DFT results

Compound & Symmetry & System & Theory & Computed band gap [eV] & experiment \\
\hline
IrCo & - & (001) film, about 9 Å thick ({311} on the underlying cubic axes) & PBE & 0.00 & - \\
PbSe & Cmcm & - & WC & 0.67 & PbSe (Fm-3m): band gap 0.26 eV (295 K, optical absorption edge) \\
InGaAs2 & Pmn21 & - & PW91 & 0.00 & Ga0.5In0.5As (alloy, F-43m): band gap 0.75 eV \\
BeGeAs2 & R3m & (11-20) surface, 3.9 Å film & PBEsol & 1.05 & - \\
TeO3 & Pnma & (100) surface, 10.6 Å film & RPBE & 0.41 & bulk TeO3 (VF3-type rhombohedral (phase I, beta-TeO3), R-3c): band gap 3.25 eV (powder) \\
SrMg2FeH8 & P-3m1 & - & HSE06 & 3.84 & - \\
LiCo3Fe3Si2Ge2 & R3m & - & PBEsol & 0.00 & - \\
In3Ga3AlBN8 & Cm & - & r2SCAN+rVV10 & 0.94 & - \\
SnGeO4 & C2 & - & PBEsol & 2.48 & - \\
LaTaN2O(110) slab & Fmmm & 5.6 Å thick & WC & 2.01 & bulk LaTaN2O (perovskite): optical gap 2.0 eV (powder, 298 K, diffuse reflectance onset) \\
Cd2HgZnS2Se2 & Aem2 & - & PBE0 & 2.09 & - \\
Bi2Te3 & R-3m & - & PBE0@PBE & 0.95 & band gap 0.15 eV (rhombohedral tetradymite, spectroscopy) \\
hcp Rh(11-20) slab & P63/mmc & 8.2 Å thick & rev-vdW-DF2 & 0.00 & bulk Rh (Fm-3m): band gap 0 eV (a metal, no gap) \\
SrIn2As2(11-20) slab & P63/mmc & 6.5 Å thick & PBE & 0.00 & - \\
InGaN2 & P3m1 & (11-20) surface, 6.7 Å film & HSE06@PBE & 1.79 & In0.5Ga0.5N (alloy, wurtzite, P63mc): band gap 1.75 eV (film, 295 K, optical absorption) \\
HfZrSe2S2 & - & sheet & optB88-vdW & 0.50 & - \\